Calculated properties

ordered Hf0.5Zr0.5O2 in P-4m2, No. 115, +1.6% biaxial strain in the (001) plane | r2SCAN meta-GGA | electron effective mass 0.81 m₀
GaAl2AsSb2 in Imm2 | DFT (PBEsol) (remark: doubtful) | electron effective mass 0.15 m₀
ordered ScGa0.5Al0.5O3 in P-6m2, No. 187 | RPBE | electron effective mass 0.57 m₀
Zr3Si5C8 in P-4, No. 81, +1.5% biaxial strain in the (100) plane, other dimensions held | MS2 | electron effective mass 0.52 m₀
Li3PS4 in I-42m, +1.5% biaxial strain in the (110) plane, other dimensions held | GLLB-SC | electron effective mass 1.36 m₀
PbO, sheet, +2.4% uniaxial strain in its plane, at right angles to a shortest lattice vector, other dimensions held | DFT (PBE) | electron effective mass 0.44 m₀
ScPb2BiO6 in Fm-3m, No. 225, on the lattice of ScPb2TaO6 | DFT (PBE) | electron effective mass 0.41 m₀
ordered W0.5Mo0.5SSe in Pm, No. 6, -3% biaxial strain in the (001) plane | rev-vdW-DF2 (remark: doubtful) | electron effective mass 0.47 m₀
Zn2GaAl3O8 in Cm, +0.8% biaxial strain in the (100) plane | SCAN | electron effective mass 0.32 m₀
SiGe in I-4m2, -2.4% biaxial strain in the (001) plane | RPBE | electron effective mass 0.27 m₀
ZnF2 in P6_222, No. 180 | DFT (PBEsol) | electron effective mass 0.60 m₀
PbMg2I6 in R3m, -0.8% uniaxial strain along [0001] | DFT-LDA | electron effective mass 0.48 m₀
InB5N6 in Amm2 | DFT-LDA | electron effective mass 0.65 m₀
BiAl3O6 in Cm, No. 8 | DFT (PBE) (remark: doubtful) | electron effective mass 1.08 m₀
ordered Ge0.5Si0.5O2 in C2, No. 5, -1.6% biaxial strain in the (001) plane | DFT-LDA | electron effective mass 0.54 m₀
Ge2SbScTe5 in P3m1, +1% uniaxial strain along [1-100] | GLLB-SC | electron effective mass 0.20 m₀
ordered BiBr0.5I0.5Cl2, sheet, +1% biaxial strain in its plane | DFT (PBE) | electron effective mass 0.71 m₀
ZrSiO4 in P2, No. 3 | r2SCAN meta-GGA | electron effective mass 2.04 m₀
Au3Na5O4 in I4/mmm | DFT (PBE) (remark: doubtful: the gap is so narrow that the bands may be inverted) | electron effective mass 0.37 m₀
Cd4HgZnS6 in Cm, No. 8, at 3 GPa | DFT (PBE) | electron effective mass 0.11 m₀
cubic PbZrO3 | DFT (PBEsol) | electron effective mass 0.27 m₀
SrTiO3 in P6_3/mmc, No. 194 | DFT (PBEsol) | electron effective mass 0.62 m₀ [lab value: SrTiO3 (Pm-3m): electron mass = 1.5 mₑ (a cyclotron mass, at a low temperature, by quantum oscillations, on electron-doped single crystals)]
Hf3S4Se2 in P-3m1, No. 164 | optB88-vdW | electron effective mass 0.55 m₀
Al3B4N7 in Cm, No. 8, at 2 GPa | r2SCAN+rVV10 | electron effective mass 0.56 m₀
Mo2S3Se in P-3m1, +3% biaxial strain in the (0001) plane | GFN1-xTB (tight binding) (remark: doubtful: it relaxed to a cell whose proportions differ from the given one's by over 8%) | electron effective mass 0.84 m₀
B6N5P in R32 | rev-vdW-DF2 | electron effective mass 0.73 m₀
TiGe3Si2N8 in Pm | DFT (PBEsol) | electron effective mass 1.40 m₀
ZnMgFeH6 in F-43m | WC | electron effective mass 0.86 m₀
ordered Cd0.8Zn0.2Se in I-4m2, No. 119 | mBJ | electron effective mass 0.17 m₀
Ba3CaTa2O9 in P6_3/mmc, No. 194 | r2SCAN meta-GGA | electron effective mass 0.91 m₀
matlockite-type BaFCl in P4/nmm, No. 129, at 1 GPa | r2SCAN meta-GGA | electron effective mass 0.54 m₀
CaCl2 in Fm-3m, No. 225 | DFT (PBE) | electron effective mass 0.85 m₀